Simulation summary

compound; symmetry; system; theory; result; observed
trigonal Ga3P2As; P3m1; at 4 GPa; PBEsol; "cell length a 3.838 Å; lattice constant c 9.401 Å; density 4.793 g/cm³; average nearest-neighbor distance 2.333 Å; shortest Ga–neighbor distance in the first coordination shell 2.316 Å; distance from gallium to the furthest atom in its first coordination sphere 2.407 Å"; -
rhombohedral Cd2RbKO3; R-3m; at 1 GPa; PBE; "cell length a 6.767 Å; lattice constant c 14.33 Å; density 3.484 g/cm³; average nearest-neighbor distance 2.414 Å; shortest K–neighbor distance in the first coordination shell 3.384 Å; distance from potassium to the furthest atom in its first coordination sphere 3.384 Å"; -
PdPtGe; Pm; -; PBE; "cell length a 6.742 Å; unit-cell parameter b 3.536 Å; lattice constant c 6.781 Å; density 13.27 g/cm³; average nearest-neighbor distance 2.539 Å; conventional unit cell angle β 119.7 degrees"; -
rhombohedral RuPbP2; R3m; at 6 GPa; PBEsol; "cell length a 3.829 Å; lattice constant c 19.43 Å; density 7.479 g/cm³; average nearest-neighbor distance 2.309 Å; shortest P–neighbor distance in the first coordination shell 2.207 Å; distance from phosphorus to the furthest atom in its first coordination sphere 2.232 Å"; -
trigonal ordered In0.25Ga0.25Al0.5N; P3m1; -2% biaxial strain in the (0001) plane; PBE; "cell length a 3.185 Å; lattice constant c 10.77 Å; density 5.166 g/cm³; average nearest-neighbor distance 1.931 Å; shortest Al–neighbor distance in the first coordination shell 1.873 Å; distance from aluminum to the furthest atom in its first coordination sphere 1.932 Å"; -
trigonal Zn3Cu3OS5; P3m1; at 3 GPa; PBE+D3(BJ); "cell length a 3.654 Å; lattice constant c 17.03 Å; density 4.747 g/cm³; average nearest-neighbor distance 2.132 Å; shortest S–neighbor distance in the first coordination shell 1.659 Å; distance from sulfur to the furthest atom in its first coordination sphere 2.347 Å"; -
monoclinic SnMgC2N4; C2/m; -; PBE; "cell length a 9.968 Å; unit-cell parameter b 3.493 Å; lattice constant c 6.412 Å; density 3.384 g/cm³; average nearest-neighbor distance 1.521 Å; conventional unit cell angle β 101.3 degrees"; -
hexagonal CrFeNd3Se7; P63; -; PBE; "cell length a 10.31 Å; lattice constant c 6.453 Å"; -
YInN2; P4/mmm; +2% biaxial strain in the (001) plane; PBEsol; "cell length a 3.440 Å; lattice constant c 4.710 Å; density 6.905 g/cm³; average nearest-neighbor distance 2.355 Å; shortest N–neighbor distance in the first coordination shell 2.355 Å; distance from nitrogen to the furthest atom in its first coordination sphere 2.432 Å"; -
trigonal MnSiSb2; P3m1; +3% biaxial strain in the (0001) plane; LDA; "cell length a 4.070 Å; lattice constant c 7.335 Å; density 5.153 g/cm³; average nearest-neighbor distance 2.566 Å; shortest Mn–neighbor distance in the first coordination shell 2.556 Å; distance from manganese to the furthest atom in its first coordination sphere 2.564 Å"; -
AlV2C MAX phase; P63/mmc; +3% uniaxial strain along [0001]; r²SCAN; "cell length a 2.867 Å; lattice constant c 13.51 Å; density 4.864 g/cm³; average nearest-neighbor distance 2.205 Å; shortest V–neighbor distance in the first coordination shell 2.013 Å; distance from vanadium to the furthest atom in its first coordination sphere 2.013 Å"; unstrained AlV2C (211 MAX phase, P63/mmc): a = 2.914, c = 13.19 Å, density = 4.82 g/cm³ (theoretical density from lattice parameters)
TiNbMoN3; P3m1; -; PBEsol; "cell length a 2.994 Å; lattice constant c 7.634 Å; density 7.810 g/cm³; average nearest-neighbor distance 2.126 Å"; -
CaCo2Ge2O8; Cc; -; PBE+U; "cell length a 9.226 Å; unit-cell parameter b 5.380 Å; lattice constant c 15.33 Å; conventional unit cell angle β 90.60 degrees"; -
rhombohedral Sb2B3N5; R3m; -; PBEsol; "cell length a 2.838 Å; lattice constant c 40.61 Å; density 6.084 g/cm³; average nearest-neighbor distance 1.723 Å; shortest B–neighbor distance in the first coordination shell 1.500 Å; distance from boron to the furthest atom in its first coordination sphere 1.716 Å"; -
trigonal PbTiCSn; P3m1; -; PBE; "cell length a 3.503 Å; lattice constant c 8.084 Å; density 7.459 g/cm³; average nearest-neighbor distance 2.286 Å"; -
tetragonal ordered Hf0.5Ti0.5Sn0.5Si0.5O4; I-4m2; at 16 GPa; PBEsol; "cell length a 6.353 Å; lattice constant c 6.310 Å; density 6.535 g/cm³; average nearest-neighbor distance 1.783 Å; shortest O–neighbor distance in the first coordination shell 1.613 Å; distance from oxygen to the furthest atom in its first coordination sphere 1.889 Å"; -
orthorhombic ordered Mg0.5Cd0.5Se0.25Te0.75; Fmm2; +1.6% biaxial strain in the (001) plane; PBEsol; "cell length a 9.138 Å; unit-cell parameter b 9.166 Å; lattice constant c 12.33 Å; density 4.730 g/cm³; average nearest-neighbor distance 2.687 Å; shortest Te–neighbor distance in the first coordination shell 2.785 Å"; -
KCo2Hg9; P6/mmm; +1% uniaxial strain along [1-100]; PBE; "cell length a 9.145 Å; lattice constant c 4.213 Å; density 10.77 g/cm³; average nearest-neighbor distance 2.875 Å; shortest Co–neighbor distance in the first coordination shell 2.628 Å; distance from cobalt to the furthest atom in its first coordination sphere 2.946 Å"; -
monoclinic ordered CoGe0.5Si0.5; P21; +0.75% uniaxial strain along [100]; r²SCAN; "cell length a 4.511 Å; unit-cell parameter b 4.468 Å; lattice constant c 4.480 Å; density 8.041 g/cm³; average nearest-neighbor distance 2.321 Å; shortest Ge–neighbor distance in the first coordination shell 2.352 Å"; -
tetragonal ordered Mg0.5Cd0.5Te; I-42d; +2% uniaxial strain along [001]; PBEsol; "cell length a 6.405 Å; lattice constant c 13.21 Å; density 4.804 g/cm³; average nearest-neighbor distance 2.796 Å; shortest Te–neighbor distance in the first coordination shell 2.790 Å; distance from tellurium to the furthest atom in its first coordination sphere 2.816 Å"; -
413 MAX phase AlTi4N3; -; +3% uniaxial strain along [0001]; PBEsol; "cell length a 2.948 Å; lattice constant c 23.97 Å; density 4.794 g/cm³; average nearest-neighbor distance 2.180 Å; shortest Al–neighbor distance in the first coordination shell 2.889 Å; distance from aluminum to the furthest atom in its first coordination sphere 2.948 Å"; unstrained AlTi4N3 (P63/mmc): a = 2.991, c = 23.396 Å (diffraction), density = 4.6 g/cm³ (polycrystal, under 1 vol% TiN)
hexagonal AlWTiC; P-6m2; at 8 GPa; PBEsol; "cell length a 2.961 Å; lattice constant c 13.37 Å; density 8.860 g/cm³; average nearest-neighbor distance 2.240 Å"; -
cubic sodium tungsten bronze W4Na3O12; Im-3m; -; PBEsol; "cell length a 7.708 Å; density 7.224 g/cm³; average nearest-neighbor distance 2.049 Å"; -
ordered GeTe0.5Se0.5; -; free-standing 2D crystal; PBE; "cell length a 4.104 Å; unit-cell parameter b 4.365 Å; average nearest-neighbor distance 2.621 Å; thickness between the outermost atoms 2.823 Å"; -